First-principles data

DFT-PBEsol run on Zn2Sn2C3 (zinc tin carbide) [R3m, No. 160] finished: volume = 14.3 Å³/atom
DFT-HSE06 run on 2H-WSSe [P63mc] finished: calculated band gap = 1.29 eV; vs experiment: WSSe (P3m1): optical gap 1.89 eV (film, 1 layer, 4 K, reflectance contrast and photoluminescence)
PET-MAD-S 1.6 (machine-learned potential) run on CdSnSb2 [I-42d] finished: volume = 34.9 Å³/atom
DFT-PBE run on Sc2InN3 (scandium indium nitride) [C2/m, No. 12], +0.8% biaxial strain parallel to (001) finished: energy relative to the unstrained cell = 1.503 meV/atom, mean in-plane stress, positive in tension = 2.671 GPa
PBE+D3 run on MgCdZnTe3 [P3m1] finished: volume = 32.1 Å³/atom
DFT-PBEsol run on face-centered cubic cobalt finished: net magnetic moment = 1.56 μB/atom; vs experiment: saturation moment per atom 1.751 μB (fcc, extrapolated from measurements above the hcp-fcc transformation)
DFT-r2SCAN run on GaInO3 (gallium indium oxide) [R-3c, No. 167] (remark: doubtful) finished: hole mass (harmonic mean over directions) = 1.470 m_e
HSE06@PBE run on GeHfN8Si4 [Pm, No. 6] finished: calculated smallest direct gap = 4.255 eV
PW91 run on SnGe [Fmmm] finished: density of states within about 0.2 eV of the Fermi level = 0.403 states/eV per atom
DFT-PBEsol run on Co2NiSi6 [P-3m1], +3.6% shear strain between [1-100] and [11-20] finished: density of states within about 0.2 eV of the Fermi level = 0.238 states/eV per atom
RPBE run on CoCuGe2 [Pnnm] finished: calculated band gap = 0.00 eV
DFT-PBE run on La7Ni3 [P63mc] finished: formation energy = -0.23 eV/atom
DFT-PBEsol run on ordered PbS0.5Se0.5 [R-3m, No. 166] (remark: doubtful: it includes the strain energy of another functional's geometry) finished: formation energy = -0.53 eV/atom
DFT (LDA) run on HgZnSeTe [R3m] finished: lowest optical phonon at the zone centre (negative if imaginary) = 23.90 cm⁻¹
DFT-PBE run on LiLaPbP2 [Pmmm], -0.75% biaxial strain in the (001) plane (remark: doubtful) finished: energy relative to the unstrained cell = 1.139 meV/atom
GLLB-SC run on GeO6SiTi [P2, No. 3], -3% [010] uniaxial strain (remark: doubtful) finished: mean electron effective mass = 4.47 m_e
PET-MAD-S 1.6 (machine-learned potential) run on BiSbTe4 [P-6m2, No. 187] finished: formation energy = 0.05 eV/atom
LDA (VWN) run on MnReS4 [P2/m] finished: density of states within about 0.2 eV of the Fermi level = 0.378 states/eV per atom, spin polarisation near the Fermi level = -15.99 %, largest spin moment on one atom = 0.833 μB
DFT-PBEsol run on tetragonal zircon bismuth vanadate, at 3 GPa finished: static dielectric constant = 28.4; vs experiment: BiVO4 (C2/c) at ambient pressure: static permittivity 68 (ceramic, microwave frequency)
DFT-r2SCAN run on Au-Cu-In compound AuCu7In4 [P-3m1, No. 164] finished: density of states within about 0.4 eV of the Fermi level = 0.217 states/eV per atom
DFT-r2SCAN run on InAlO3 (indium aluminum oxide) [Pm-3m, No. 221], lattice parameters set to YAlO3 values finished: density of states within about 0.2 eV of the Fermi level = 0.187 states/eV per atom
DFT-PBE run on HoMn2CSb [Cmcm] finished: formation energy = -0.26 eV/atom
DFT (LDA) run on Co-Ag-Cu compound Co4AgCu3 [I4/mmm, No. 139] finished: net magnetic moment = 0.89 μB/atom
DFT-PBEsol run on IrV3O8 (iridium vanadium oxide) [C2/m, No. 12] finished: volume = 9.8 Å³/atom